{"formula": "breithauptite (nickel monoantimonide)", "xc": "DFT (PBE)", "electronic DOS in a window of about ±0.2 eV centered on the Fermi energy [states/eV per atom]": 0.539, "mean carrier speed at the Fermi energy [10⁵ m/s]": 5.951}
{"formula": "SnGe2Si3N8", "sg": "Pm", "xc": "DFT (PBE)", "total (electronic + ionic) dielectric constant": 10.4}
{"formula": "GeSiO4", "sg": "P2", "case": "on the lattice of SnSiO4", "xc": "DFT-LDA", "electron band mass [m_0]": 0.80}
{"formula": "CsBa2PI2", "sg": "P-6m2", "case": "lattice fixed to that of CsBa2PBr2", "xc": "LAK", "remark": "doubtful", "reciprocal of the direction-averaged inverse hole effective mass [m_0]": 1.896}
{"formula": "InGaSTe", "sg": "Pmn2_1", "case": "under uniaxial strain of +3% in the [100] direction", "xc": "rSCAN", "reciprocal of the direction-averaged inverse hole effective mass [m_0]": 0.392}
{"formula": "tetragonal barium metatitanate", "sg": "P4mm", "case": "+1% equibiaxial strain in (001)", "xc": "rigid-ion Morse (force field)", "remark": "doubtful; without LO-TO splitting", "maximum zone-center phonon frequency (no LO-TO splitting) [cm^-1]": 643, "expt.": "unstrained BaTiO3 (P4mm): highest zone-centre phonon 519 cm⁻¹ (polycrystal, Raman)"}
{"formula": "InGaAlAs3", "sg": "P3m1", "xc": "SevenNet-l3i5 (machine-learned potential)", "elastic constant C44 [GPa]": 24.97}
{"formula": "elemental iron (Fe)", "sg": "Fm-3m", "case": "ferromagnetically ordered", "xc": "r2SCAN+rVV10", "remark": "doubtful", "maximum spin magnetic moment on a single atom [μB]": 2.846, "expt.": "Fe (γ, Fm-3m): ordered moment 0.7 μB (for Fe, neutron diffraction)"}
{"formula": "WMo5N6", "sg": "P-3m1", "xc": "DFT (PBE)", "theoretical bandgap energy [eV]": 0.00}
{"formula": "KBiHf2O6", "sg": "I-42m", "xc": "MACE-MPA-0 (machine-learned potential)", "mean atomic volume [Å³ per atom]": 13.8}
{"formula": "Sr2PtPd3As4", "sg": "Cm", "xc": "DFT (PBE)", "lattice constant a [Å]": 11.17, "unit-cell parameter b [Å]": 4.476, "cell parameter along the c axis [Å]": 9.030, "density [g/cm³]": 7.939, "mean distance to the closest neighbouring atom [Å]": 2.683, "interaxial angle β in the conventional cell [degrees]": 113.6}
{"formula": "rock salt columbium carbide", "xc": "DFT (PBEsol)", "electronic DOS in a window of about ±0.2 eV centered on the Fermi energy [states/eV per atom]": 0.361, "mean carrier speed at the Fermi energy [10⁵ m/s]": 8.169}
{"formula": "Lu2ScAlO6", "sg": "P-6m2", "xc": "DFT-LDA", "reciprocal of the direction-averaged inverse hole effective mass [m_0]": 1.304}
{"formula": "face-centered cubic gold", "xc": "EAM (force field)", "polycrystalline longitudinal elastic wave velocity v_l [km/s]": 3.253, "polycrystalline shear wave velocity [km/s]": 1.196, "θ_D from the mean sound velocity [K]": 157.2, "expt.": "longitudinal speed of sound 3.24 km/s (approximate), transverse speed of sound 1.2 km/s (approximate), Debye temperature 164 K (calorimetric, low temperature)"}
{"formula": "Hg2SeTe", "sg": "P3m1", "xc": "Stillinger-Weber (force field)", "mean atomic volume [Å³ per atom]": 30.8}
{"formula": "In8Te2Se3S3", "sg": "P3m1", "xc": "PBE+D3(BJ)", "remark": "doubtful: the gap is so narrow that the bands may be inverted", "reciprocal of the direction-averaged inverse hole effective mass [m_0]": 0.092}
{"formula": "Ga6P4SbAs", "sg": "Pm", "xc": "DFT (PBEsol)", "electron band mass [m_0]": 0.08}
{"formula": "Y2LuMn3O9", "sg": "P6_3cm", "xc": "r2SCAN meta-GGA", "net magnetic moment μ [μ_B/atom]": 0.00}
{"formula": "Li2TeO3", "sg": "C2/c", "xc": "DFT-LDA", "reciprocal of the direction-averaged inverse hole effective mass [m_0]": 2.335}
{"formula": "Zn2SeS", "sg": "P-4m2", "xc": "rev-vdW-DF2", "K_0 [GPa]": 65}
{"formula": "YAlN2", "sg": "Ima2", "xc": "PET-OMAD-S (machine-learned potential)", "K_0 [GPa]": 138}
{"formula": "Nb4SeTe7", "sg": "Pm", "xc": "rev-vdW-DF2", "mean atomic volume [Å³ per atom]": 26.2}
{"formula": "Mn2CoNi", "sg": "Pmmm", "xc": "MEAM (force field)", "mean atomic volume [Å³ per atom]": 11.5}
{"formula": "SnGeSeTe", "sg": "Pm", "case": "under uniaxial strain of +1.6% in the [010] direction", "xc": "GW (G₀W₀@PBE)", "theoretical smallest direct gap [eV]": 0.760}